First-principles data

| Compound | Symmetry | Case | Method | Remark | Highest Γ-point phonon frequency [1/cm] | experimental value |
|---|---|---|---|---|---|---|
| CdAlPSe | R3m, No. 160 | - | PET-OMAD-S (machine-learned potential) | without LO-TO splitting | 404 | - |
| KCd<sub>2</sub>BO<sub>3</sub>BrCl | R3, No. 146 | with the lattice vectors of RbCd<sub>2</sub>BO<sub>3</sub>BrCl | HSE06 | without LO-TO splitting | 1252 | - |
| Na2HgSe2 | I4/mmm | -0.8% biaxial strain in the (001) plane | r2SCAN | without LO-TO splitting | 257 | - |
| rhombohedral Sb<sub>2</sub>Te<sub>3</sub> | - | -0.8% [1-100] uniaxial strain | MACE-MPA-0+D3(BJ) (machine-learned potential) | without LO-TO splitting | 175 | unstrained Sb2Te3 (rhombohedral, R-3m): highest zone-centre phonon = 165 cm⁻¹ (Raman spectroscopy) |
| HfPtGa | P63/mmc | - | optB88-vdW | without LO-TO splitting | 238 | - |
| Mg<sub>3</sub>Cu<sub>3</sub>S<sub>4</sub>Te<sub>2</sub> | P3m1, No. 156 | under an applied pressure of 4 GPa | PBEsol | without LO-TO splitting | 435 | - |
| L12 TaRh<sub>3</sub> | - | - | rVV10 | without LO-TO splitting | 219 | - |
| LuYO<sub>3</sub> (lutetium yttrium oxide) | P2<sub>1</sub>/m, No. 11 | - | MACE-MPA-0 (machine-learned potential) | without LO-TO splitting | 604 | - |
| Ga<sub>3</sub>SeP<sub>2</sub> | Immm, No. 71 | - | PBEsol | without LO-TO splitting | 255 | - |
| Rb2AlH5 | P4/mmm | on the lattice of Cs2AlH5 | HSE12 | without LO-TO splitting | 1479 | - |
| CdPbS<sub>2</sub> (cadmium lead sulfide) | R3m, No. 160 | - | HSE06 | without LO-TO splitting | 285 | - |
| KCuO<sub>2</sub> (potassium copper oxide) | Cmcm, No. 63 | - | r2SCAN | without LO-TO splitting | 685 | - |
| NiAs-type RhBi | - | - | HISS | without LO-TO splitting | 229 | - |
| intermetallic Sc<sub>4</sub>Au<sub>3</sub>In | R-3m, No. 166 | - | PET-OMat-S (machine-learned potential) | without LO-TO splitting | 208 | - |
| Hf<sub>2</sub>ZrSe<sub>6</sub> (hafnium zirconium selenide) | R-3, No. 148 | - | r2SCAN+D3(BJ) | without LO-TO splitting | 234 | - |
| tetragonal YNbO<sub>4</sub> | - | +1.5% [001] uniaxial strain | r2SCAN | without LO-TO splitting | 803 | unstrained YNbO4 (M fergusonite (monoclinic), C2/c): highest zone-centre phonon = 832 cm⁻¹ (Raman-active modes only, Raman spectroscopy) |
| RbClF<sub>2</sub> | R-3m, No. 166 | - | r2SCAN | without LO-TO splitting | 457 | - |
| CoPt3Si8 | Cmmm | - | PBEsol | without LO-TO splitting | 419 | - |
| Cs<sub>2</sub>Li<sub>3</sub>At<sub>5</sub> | C2/m, No. 12 | (100) in-plane biaxial strain of +3.6% | r2SCAN | without LO-TO splitting | 271 | - |
| Pt3Se4Te2 | P3m1 | -0.8% uniaxial strain along [11-20] | r2SCAN+D3(BJ) | without LO-TO splitting | 219 | - |
| TiNbZn2 | P4/mmm | - | PET-OMAD-S (machine-learned potential) | without LO-TO splitting | 272 | - |
| ZrSe (zirconium selenide) | P4/nmm, No. 129 | - | PET-OMAD-S (machine-learned potential) | without LO-TO splitting | 213 | - |
| intermetallic Ca<sub>2</sub>AuCu<sub>3</sub> | Cm, No. 8 | - | PBEsol | without LO-TO splitting | 214 | - |
| intermetallic MgIr<sub>2</sub>Ga | P4/mmm, No. 123 | - | r2SCAN | without LO-TO splitting | 355 | - |